PBEsol gives MgHfPt2As2 (No. 122) a volume of 19 Å³ per atom. SCAN predicts that RbKCdSn (No. 38) has a volume of 39 Å³ per atom. SG4 gives Mg4Pd6SnPb (No. 12) a volume of 16 Å³ per atom. PBEsol gives Sc3Zr3MnBi2 (No. 189) a volume of 22 Å³ per atom. HSE06+D3 gives NbCl3Br (No. 12) a volume of 27 Å³ per atom. HSE06 predicts that BeZn3Se3S (No. 160) has a volume of 21 Å³ per atom. r2SCAN predicts that ordered Cd0.8Hg0.2S0.4Te0.4Se0.2 (No. 8) has a volume of 30 Å³ per atom. Experiment gives CaRh2B2 (Fddd) a volume of 14.29 Å³/atom (diffraction). r2SCAN+SOC predicts that CaRh2B2 (No. 70) has a volume of 14 Å³ per atom. r2SCAN gives Hg3SSe2 (No. 9) a volume of 28 Å³ per atom. In the lab, CdO (Fm-3m) shows a volume of 12.95 Å³/atom (diffraction). SevenNet-l3i5+D3(BJ) (machine-learned potential) gives CdO (No. 225) a volume of 13 Å³ per atom. HSE06 predicts that Rb2CaZn2SeS3 (No. 8) has a volume of 26 Å³ per atom. rev-vdW-DF2 predicts that CrAlSe3 (Cmc21) has a volume of 22 Å³ per atom. PBEsol predicts that HfRhSi (No. 62) has a volume of 15 Å³ per atom. PBEsol gives Co2Ni5Pt3Cu6 (P1) a volume of 12 Å³ per atom. PET-OMat-S (machine-learned potential) gives ScPdNi4 (No. 216) a volume of 13 Å³ per atom. r2SCAN+rVV10 gives CrPS3Te (No. 12) a volume of 23 Å³ per atom.